First-principles data

| Formula | Symmetry | Case | Theory | Remark | Volume [Å³/atom] | experiment |
|---|---|---|---|---|---|---|
| ordered PtGe₀.₅Si₀.₅ | Pmc2₁ | biaxially strained by -1% in the (001) plane | PBEsol | - | 15.4 | - |
| In2Al3As5 | R3m | +2% biaxial strain in the (0001) plane | LDA | - | 25.0 | - |
| La₃Si₂ | P4/mbm | biaxially strained by -1.6% in the (001) plane | LDA | - | 25.7 | - |
| rhombohedral antimony | R-3m | biaxially strained by +0.75% in the (0001) plane | PET-MAD-S 1.6 (machine-learned potential) | - | 31.9 | unstrained Sb (R-3m): volume 29.99 Å³/atom (78 K, diffraction) |
| In2GaPAs2 | P-4m2 | -1% biaxial strain in the (001) plane | PBEsol | - | 25.1 | - |
| tetragonal tungsten disilicide | - | +1.2% uniaxial deformation along [110] | PET-OMAD-S (machine-learned potential) | - | 13.5 | unstrained WSi2 (I4/mmm): volume 13.48 Å³/atom (diffraction) |
| layered perovskite Sr2RuO4 | I4/mmm | +2% biaxial strain in the (100) plane | PBE | - | 14.2 | unstrained Sr2RuO4 (I4/mmm): volume 13.64 Å³/atom (diffraction) |
| FeNbP | F-43m | - | BLYP | - | 15.0 | - |
| strontium magnesium molybdate | I4/m | +2.4% uniaxial deformation along [100] | r²SCAN+D3(BJ) | - | 12.3 | unstrained Sr2MgMoO6 (P-1): volume 12.29 Å³/atom (diffraction) |
| Hf₂InKSe₆ | Amm2 | at a pressure of 2 GPa | PBEsol | doubtful: the cell's symmetry or starting geometry may have kept it from a lower structure | 27.0 | - |
| silver | - | - | PW91 | - | 17.8 | volume 17.05 Å³/atom (293 K, diffraction) |
| lanthanum yttrium sulfide | P3m1 | -0.5% uniaxial deformation along [11-20] | PBEsol | - | 24.0 | - |
| PtHfS₄ | P2/m | - | PBE+D3(BJ) | - | 19.7 | - |
| TaZrSi₂ | Pmm2 | at a pressure of 2.5 GPa | MACE-MPA-0 (machine-learned potential) | - | 16.5 | - |
| Ti₂PbSrO₆ | I4mm | - | MACE-MPA-0 (machine-learned potential) | - | 12.7 | - |
| Ni₆FeMn | P4/mmm | - | optB86b-vdW | - | 10.9 | - |